DFT results

1. LiAgHgGeS4 in Pc: r²SCAN theoretical least direct gap 1.74 eV
2. Hf2N2Te in P-3m1: r2SCAN+rVV10 bulk modulus 155 GPa
3. Hf11ZrNi12 in Imm2: r²SCAN shear modulus 35 GPa, Young's modulus 98 GPa
4. GdAl in Pbcm, (130) face: r²SCAN surface energy 1.22 J/m2
5. YWN3 in Pnma: r²SCAN static permittivity that screens a point charge 18.4
6. BiSc2SbO8 in Imm2: r2SCAN with spin-orbit coupling share of Rashba's pattern in the conduction edge's spins in r2SCAN 85 %, share of the conduction edge's spins on one axis in r2SCAN 86 %, overall share of the conduction edge's spins on one axis in r2SCAN 86 %, valley splitting of the valence edge in r2SCAN 0.000 meV
7. BaSi4O9 in Pbcm: r²SCAN hole self-trapping energy 1.30 eV, depth of the self-trapped hole's level 2.90 eV, depth of the level of a hole self-trapped on O 2.90 eV
8. InWO3 in Fd-3m: r²SCAN magnetic moment 0.16 μB/atom
9. ordered Cs0.5Na0.5Si in I41/acd, (001) face: r2SCAN+rVV10 semilocal ionisation energy 2.10 eV, semilocal electron affinity 0.96 eV
10. Sc2Fe2RuAl in Cmcm: r²SCAN volume 15.8 Å³/atom
11. Ba3WO6 in Cc: r²SCAN magnetic moment 0.00 μB/atom
12. Hf3GeSi5 in Cmcm: r²SCAN (remark: with spin-orbit coupling) energy above competing phases 33 meV/atom
13. Bi23MoAs7Te24Se in Cm, (110) face: r2SCAN+rVV10 surface energy 0.38 J/m2
14. rhombohedral CuScO2, oxygen-site nitrogen (N_O): r2SCAN, against HSE06's band edges defect's acceptor level, above the valence-band top 0.76 eV, defect's deepest level, from the nearer band edge 0.76 eV, peak energy of the acceptor's emission 2.38 eV, defect's classical barrier to capture 3.06 eV
15. NaGaTe2 in Fdd2, spin polarization neglected: r2SCAN+rVV10 volume 31.3 Å³/atom
16. Fe5Ga2B2 in Cmce: r²SCAN volume 10.8 Å³/atom
17. MnNiGa2 in C2/m: r²SCAN density 8.10 g/cm³, energy above competing phases 88 meV/atom, cohesive energy 3.65 eV/atom, states at Fermi level 0.40 per eV per atom
18. NaCa(BF4)(SO4) in I-4m2: r2SCAN+rVV10 magnetic moment 0.00 μB/atom
19. MgSi(BO3)2 in R-3: r²SCAN magnetic moment 0.00 μB/atom
20. Co2Ge3SbO12 in Cmm2: r2SCAN+U density 6.29 g/cm³, energy above competing phases 60 meV/atom
21. Si31P2Se31S32 in P1: optB86b-vdW magnetic moment 0.00 μB/atom
22. Ni8Cr2O11 in P-3: r2SCAN+U magnetic moment 0.00 μB/atom
23. Pt5PbBi in I4/mmm: LDA magnetic moment 0.00 μB/atom
24. LaGa2 in P6/mmm: revTPSS formation energy -0.76 eV/atom [measured: formation enthalpy = -207.6 kJ/mol (298 K, direct synthesis calorimetry)]